Formula, Space group, System, lab value, Theory, Remark, Result
Co2Ni2SiGe, Pm, -, -, GGA-PBEsol, -, minimum first-shell coordination distance d_min of Co 2.236 Å; longest Co bond length in the first coordination shell 2.768 Å
CoCu, C2/m, "+1.6% uniaxial strain along [100], other dimensions held", -, MEAM (force field), -, strain-induced change in total energy 2.347 meV/atom; uniaxial stress (tension positive) 3.385 GPa
rhombohedral PbZnSSe, #160, -, -, PET-OMat-S (machine-learned potential), without LO-TO splitting, highest Γ-point phonon frequency 295 cm-1
Ta2O5, Cmmm, +1.5% uniaxial strain along [100], -, PET-OMat-S (machine-learned potential), -, strain-induced change in total energy 2.396 meV/atom; uniaxial stress (tension positive) 3.639 GPa
tetragonal RbCsCuBr4, #119, -, -, r2SCAN meta-GGA, doubtful, average electron effective mass 1.22 m₀
rhombohedral Ta5AlSiC3, #160, -, -, GGA-PBEsol, -, electronic DOS in a window of about ±0.2 eV centered on the Fermi energy 0.344 states/eV per atom
LiLaBi2O7, I-4m2, +3.6% shear strain between [100] and [001], -, DFT-LDA, -, strain-induced change in total energy 1.141 meV/atom; shearing stress 0.702 GPa
rhombohedral PbHgSSe, #160, -, -, GGA-PBE, doubtful: it includes the strain energy of another functional's geometry, E_f -0.25 eV atom⁻¹
cubic LiCaPb2, #216, -, -, GGA-PBEsol, without LO-TO splitting, highest Γ-point phonon frequency 217 cm-1
HfZr3C4, Pm-3m, +2.4% biaxial strain in the (110) plane, -, r2SCAN meta-GGA, -, volume per atom 13.4 Å3/atom
triclinic CrBr2, #2, (001) in-plane biaxial strain of +1%, -, vdW-DF-cx+U, -, max. atomic spin moment ms 3.755 Bohr magnetons
CsCl-type RuAl, -, (001) in-plane biaxial strain of -2.4%, -, r2SCAN meta-GGA, -, min. optical phonon freq. at Γ (imag. as negative) 337.6 cm-1
rhombohedral Pb4GeSeTe4, #160, (0001) in-plane biaxial strain of -0.8%, -, GGA-PBEsol, -, average electron effective mass 0.12 m₀
Ga4Al4As7Sb, Pm, -2% uniaxial strain along [001], -, GFN1-xTB (tight binding), -, strain-induced change in total energy 2.220 meV/atom; uniaxial stress (tension positive) -1.567 GPa
tetragonal ZrSi5N8, #82, with the lattice vectors of GeSi5N8, -, PBE0@PBE, -, calculated energy band gap 5.65 eV
KTaO3, R3m, -, "KTaO3 (perovskite, Pm-3m): formation enthalpy -2.919 eV/atom (powder, calorimetry)", MACE-MPA-0+D3(BJ) (machine-learned potential), -, E_f -2.89 eV atom⁻¹